Calculated properties

[DFT (r2SCAN)] VO(PO4) (No. 5): modulus of elasticity in shear = 46 GPa, elastic modulus = 103 GPa
[hybrid DFT (HSE06)] OsB4 (No. 137): computed lowest direct bandgap = 3.07 eV, computed Eg (with SOC) = 2.75 eV
[hybrid DFT (HSE06)] FeAsO4 (Cmmm): maximum magnetic moment on an individual atom = 4.01 μ_B, saturation magnetisation μ_0M_s = 0.00 T, energetic preference for ferromagnetism over the lowest-lying alternative ordering = -6 meV per magnetic atom [observed: FeAsO4 (P21/c): ordered moment = 4.01 μB (for Fe, 4.2 K, time-of-flight neutron powder diffraction)]
[DFT (r2SCAN)] rutile VO2 (P42/mnm): computed bandgap energy = 0.00 eV [observed: VO2 (monoclinic): band gap = 0.6 eV (semiconducting phase, approximate value)]